Task: estimate the HSEsol result for A15 SnV3.
Answer: lattice constant a 5.023 Å
When SnV3 (Pm-3n) is measured, a = 4.99 Å (polycrystal, powder X-ray diffraction).

Q: What does vdW-DF-cx give for CaSnSiO5 in C2/c?
A: The lattice constant a is 6.680 Å, the lattice constant b is 8.937 Å, the lattice constant c is 7.153 Å and the cell angle β is 113.30 degrees.
When it is measured, a = 6.668 Å (X-ray diffraction, on the paper's own axes).

Task: estimate the OFR2 result for Co3S4 in Fd-3m.
Answer: volume 14.5 Å³/atom
Experiment gives Co3S4 (Fd-3m) a volume of 14.84 Å³/atom (diffraction).

Task: estimate the r2SCAN0 result for β-NiS.
Answer: lattice constant a 9.969 Å and lattice constant c 3.165 Å
Measurements on it find a = 9.62, c = 3.149 Å (millerite, 298 K, X-ray powder diffraction).